DFT results

Formula	Symmetry	Case	Method	Remark	Result	experiment
hexagonal VO	P63mc, hexagonal	-	N12	-	V/N 10 Å³ per atom	VO (Fm-3m): volume 8.57 Å³/atom (diffraction)
Fe2Co	P-3m1	+2.4% biaxial strain in the (0001) plane	WC	-	DOS within ~0.2 eV of EF 0.675 states/eV per atom; average Fermi velocity 4.056 10⁵ m/s; degree of spin polarisation around EF -39.13 %; largest on-site spin moment 2.535 μ_B; MAE per atom (> 0 for easy axis) 0.043 meV/atom; magnetocrystalline anisotropy energy density (positive for an easy axis) 0.610 MJ/m³	-
cubic ScIn3N4	Pm-3m, cubic	-	DFT (r2SCAN)	-	bulk elastic modulus 191 GPa	-
cubic Cr3Ge	Fm-3m, cubic	-	vdW-DF-cx	-	magnetic moment per atom 0.4 μB/atom	-
tetragonal Na6PNbS8	P-4m2, tetragonal	-	DFT (r2SCAN)	-	V/N 40 Å³ per atom	-
orthorhombic Mn5Ru	Amm2, orthorhombic	-	SevenNet-0 (machine-learned potential)	without LO-TO splitting	ω_max(Γ) 304 1/cm	-
V2Mo5	C2/m	-	MACE-MPA-0 (machine-learned potential)	without LO-TO splitting	ω_max(Γ) 279 1/cm	-
HfNi4S4	I-42m	+1% biaxial strain in the (110) plane, other dimensions held	hybrid DFT (HSE06)	-	calculated electronic band gap 0.0 eV	-